DFT results

formula, space group, case, method, volume [Å³ per atom], observed
Ag2CdI4, I-4, -, r²SCAN, 38.2, -
KBeAs, P63/mmc, -, r²SCAN, 22.6, -
MnZr6I12, R-3, -, r²SCAN+rVV10, 33.6, -
CaGeTe2, R-3m, ISPIN = 1, r²SCAN, 29.9, -
Li5Ba, P6/mmm, -, PBEsol, 28.1, -
Cs2Ag3BH4, R3m, -, r²SCAN+rVV10, 23.1, -
LiRuGa2, Fm-3m, -, r²SCAN, 13.5, volume = 14.03 Å³/atom (diffraction)
TlICl, P21/c, -, r²SCAN+rVV10, 36.2, -
KZnAuCl4, C2, -, r²SCAN+rVV10, 26.6, -
In3AsSe3, Cmc21, -, r²SCAN+rVV10, 28.5, -
YHgTlPb, P4/mmm, -, r²SCAN, 26.1, -
Lu(BF4)F2, Pnma, -, r²SCAN, 12.9, -